{"compound": "Mn₂GeSe₄", "space_group": "#121", "system": "uniaxial [001] strain of -0.8%", "method": "r²SCAN", "remark": "doubtful: it relaxed to a cell whose proportions differ from the given one's by over 8%", "volume per atom [Å^3/atom]": 26.4, "experimental value": "unstrained Mn2GeSe4 (Pnma): volume = 23.35 Å³/atom (diffraction)"}